DFT results

[r2SCAN meta-GGA] BaSrAl2Si2 in P-3m1, No. 164: volume per atom = 26.4 Å3/atom
[r2SCAN meta-GGA] Y5InGe2 in I4/mcm, No. 140: volume per atom = 26.7 Å3/atom
[r2SCAN meta-GGA] CaCu5-type LaCu5: volume per atom = 15.5 Å3/atom
[r2SCAN meta-GGA] neptunium diarsenide in P4/nmm, No. 129: volume per atom = 22.0 Å3/atom [experimental value: volume = 20.95 Å³/atom (diffraction)]
[r²SCAN+rVV10] CmS2Br2 in C2/m, No. 12: volume per atom = 34.3 Å3/atom
[r²SCAN+rVV10] Sr6As2PN in P21/c, No. 14: volume per atom = 29.8 Å3/atom
[r2SCAN meta-GGA] Zr4AlGeC2 in P-6m2, No. 187: volume per atom = 17.0 Å3/atom
[r²SCAN+rVV10] AgBiMgTe3 in P21/m, No. 11: volume per atom = 29.4 Å3/atom
[r²SCAN+rVV10] C18H12 in P21/c, No. 14: volume per atom = 9.5 Å3/atom [experimental value: volume = 10.26 Å³/atom (295 K, diffraction)]
[r²SCAN+U] Sr6Ca2Mn3Fe5O24 in P2, No. 3: volume per atom = 11.1 Å3/atom
[r2SCAN meta-GGA] Sc3Ni2Ge4 in C2/m, No. 12: volume per atom = 16.5 Å3/atom
[r2SCAN meta-GGA] BaCu6Si2 in P4/mmm: volume per atom = 16.6 Å3/atom
[r2SCAN meta-GGA] Li3InPu3S8 in R-3m, No. 166: volume per atom = 22.1 Å3/atom
[r²SCAN+U+rVV10] FeSeCl7 in P1, No. 1: volume per atom = 26.6 Å3/atom [experimental value: volume = 27.82 Å³/atom (diffraction)]
[r²SCAN+rVV10] MgHgZn2Se4 in I-42m, No. 121: volume per atom = 24.8 Å3/atom
[r2SCAN meta-GGA] TaNb2Mo in I4/mmm: volume per atom = 17.3 Å3/atom